Calculated properties

r²SCAN+rVV10 run on Pb7Sb2F20 (#44) (remark: without LO-TO splitting) finished: highest phonon wavenumber at q = 0 (without LO–TO splitting) = 523 cm⁻¹
DFT (r2SCAN) run on MgSiN2 (Pmc21) (remark: without LO-TO splitting) finished: highest phonon wavenumber at q = 0 (without LO–TO splitting) = 953 cm⁻¹ [expt.: MgSiN2 (wurtzite-derived orthorhombic, Pna21): highest zone-centre phonon 1026 cm⁻¹ (powder, Raman)]
HSEsol run on NaYSnS4 (#13) (remark: without LO-TO splitting) finished: highest phonon wavenumber at q = 0 (without LO–TO splitting) = 316 cm⁻¹
r²SCANh run on Ga4GeTe4 (#82) (remark: without LO-TO splitting) finished: highest phonon wavenumber at q = 0 (without LO–TO splitting) = 272 cm⁻¹
PBE0 run on lutetium orthoborate (#176) (remark: without LO-TO splitting) finished: highest phonon wavenumber at q = 0 (without LO–TO splitting) = 1256 cm⁻¹
r²SCANh run on LiZn2Ga5P8H4 (#119) (remark: without LO-TO splitting) finished: highest phonon wavenumber at q = 0 (without LO–TO splitting) = 2523 cm⁻¹
hybrid DFT (HSE06) run on Ti3GeO8 (P2) (remark: without LO-TO splitting) finished: highest phonon wavenumber at q = 0 (without LO–TO splitting) = 832 cm⁻¹
r²SCANh run on Sb2SiO5 (#36) (remark: without LO-TO splitting) finished: highest phonon wavenumber at q = 0 (without LO–TO splitting) = 1051 cm⁻¹
DFT (r2SCAN) run on Lu2TiO5 (#63) (remark: without LO-TO splitting) finished: highest phonon wavenumber at q = 0 (without LO–TO splitting) = 756 cm⁻¹
r²SCAN+rVV10 run on Zr3SeS5 (P31m) (remark: without LO-TO splitting) finished: highest phonon wavenumber at q = 0 (without LO–TO splitting) = 323 cm⁻¹
r²SCAN+U run on Mn2Ti3GeO12 (#65) (remark: without LO-TO splitting) finished: highest phonon wavenumber at q = 0 (without LO–TO splitting) = 809 cm⁻¹
hybrid DFT (HSE06) run on LiLuO2 (#141) (remark: without LO-TO splitting) finished: highest phonon wavenumber at q = 0 (without LO–TO splitting) = 533 cm⁻¹
r²SCANh run on HgZnS2 (I-42d) (remark: without LO-TO splitting) finished: highest phonon wavenumber at q = 0 (without LO–TO splitting) = 319 cm⁻¹
DFT (r2SCAN) run on orthorhombic scandium tungstate (remark: without LO-TO splitting) finished: highest phonon wavenumber at q = 0 (without LO–TO splitting) = 1031 cm⁻¹
r²SCANh run on garnet-type Li3Sm3Te2O12 (remark: without LO-TO splitting) finished: highest phonon wavenumber at q = 0 (without LO–TO splitting) = 750 cm⁻¹
r²SCANh run on Cs2RbHf3Ge3SbO16 (#36) (remark: without LO-TO splitting) finished: highest phonon wavenumber at q = 0 (without LO–TO splitting) = 884 cm⁻¹
DFT (r2SCAN) run on Y2Ti3O9 (#62) (remark: without LO-TO splitting) finished: highest phonon wavenumber at q = 0 (without LO–TO splitting) = 843 cm⁻¹
DFT (r2SCAN) run on scandium orthotantalate (#109) (remark: without LO-TO splitting) finished: highest phonon wavenumber at q = 0 (without LO–TO splitting) = 846 cm⁻¹
r²SCAN+U run on LaGdCuTiO6 (#7) (remark: without LO-TO splitting) finished: highest phonon wavenumber at q = 0 (without LO–TO splitting) = 745 cm⁻¹
DFT (r2SCAN) run on Li4Al2Ti5Nb4O25 (P1) (remark: without LO-TO splitting) finished: highest phonon wavenumber at q = 0 (without LO–TO splitting) = 1012 cm⁻¹
r²SCANh run on Ti7Ta4O24 (Pmmm) (remark: without LO-TO splitting) finished: highest phonon wavenumber at q = 0 (without LO–TO splitting) = 954 cm⁻¹
DFT (r2SCAN) run on Zr3Pd3Sb4 (#220) (remark: without LO-TO splitting) finished: highest phonon wavenumber at q = 0 (without LO–TO splitting) = 234 cm⁻¹
r²SCANh run on MgZnWO4F2 (#13) (remark: without LO-TO splitting) finished: highest phonon wavenumber at q = 0 (without LO–TO splitting) = 936 cm⁻¹
r²SCANh run on LaSbS3 (#11) (remark: without LO-TO splitting) finished: highest phonon wavenumber at q = 0 (without LO–TO splitting) = 378 cm⁻¹
DFT (r2SCAN) run on LiCuO (#142) (remark: without LO-TO splitting) finished: highest phonon wavenumber at q = 0 (without LO–TO splitting) = 658 cm⁻¹
DFT (r2SCAN) run on AlC6As (#186) (remark: without LO-TO splitting) finished: highest phonon wavenumber at q = 0 (without LO–TO splitting) = 2088 cm⁻¹
r²SCANh run on indium(II) oxide (#139) (remark: without LO-TO splitting) finished: highest phonon wavenumber at q = 0 (without LO–TO splitting) = 539 cm⁻¹
DFT (r2SCAN) run on silicon(IV) oxide (#122) (remark: without LO-TO splitting) finished: highest phonon wavenumber at q = 0 (without LO–TO splitting) = 1226 cm⁻¹ [expt.: SiO2 (P42/mnm): highest zone-centre phonon 966.2 cm⁻¹ (Raman)]
r²SCAN+rVV10 run on ZrMo8O26 (#2) (remark: without LO-TO splitting) finished: highest phonon wavenumber at q = 0 (without LO–TO splitting) = 1016 cm⁻¹
hybrid DFT (HSE06) run on Li3AgTa2Nb2O12 (#201) (remark: without LO-TO splitting) finished: highest phonon wavenumber at q = 0 (without LO–TO splitting) = 920 cm⁻¹
DFT (r2SCAN) run on InAlO3 (P63/mmc) (remark: without LO-TO splitting) finished: highest phonon wavenumber at q = 0 (without LO–TO splitting) = 783 cm⁻¹
DFT (r2SCAN) run on Zn(NH2)F (#33) (remark: without LO-TO splitting) finished: highest phonon wavenumber at q = 0 (without LO–TO splitting) = 3501 cm⁻¹